First-principles data

We ran r²SCAN+rVV10 on FrAmCl6 (space group R-3m) and found that its V/N is 32 Å^3/atom. We ran r2SCAN on K₄CePa₃O₁₂ (space group Im3̄m) and found that its V/N is 17 Å^3/atom. We ran r2SCAN on ordered Zr₀.₅Ti₀.₅Cu (space group Fm3̄m) and found that its V/N is 16 Å^3/atom. We ran r2SCAN on ordered LiHg₀.₂Cd₀.₈ (space group P4/mmm) and found that its V/N is 18 Å^3/atom. When Mg₂RuIrSn₄ (space group Amm2) is calculated with r2SCAN, the V/N is 20 Å^3/atom. We ran r²SCAN+rVV10 on Rb₆MgS₄ (space group P6₃mc) and found that its V/N is 33 Å^3/atom. We ran r2SCAN on Fe₇Al (space group Fm3̄m) and found that its V/N is 12 Å^3/atom. When alpha-pentatantalum trisilicide is calculated with r2SCAN, the V/N is 16 Å^3/atom. Experimentally, it has a volume of 15.44 Å³/atom (diffraction). When SrPd₄Si₄ (space group I4/m) is calculated with r2SCAN, the V/N is 18 Å^3/atom. We ran r2SCAN on ordered Ba₀.₇₅Sr₀.₂₅B₆ (space group P4/mmm) and found that its V/N is 11 Å^3/atom. We ran r²SCAN+rVV10 on TlMnScTe₃ (space group Cmcm) and found that its V/N is 30 Å^3/atom. We ran r2SCAN on Ag₃Cu₄F₁₂ (space group I4/mmm) and found that its V/N is 12 Å^3/atom. We ran r2SCAN on CuCoTiS4 (space group Imma) and found that its V/N is 17 Å^3/atom. We ran r2SCAN on La₈AuSn₂ (space group C2/m) and found that its V/N is 33 Å^3/atom. We ran r2SCAN on Sr2Al2Ge3 (space group C2/m) and found that its V/N is 25 Å^3/atom. When Li₂PbUSe₄ (space group P2/m) is calculated with r2SCAN, the V/N is 25 Å^3/atom.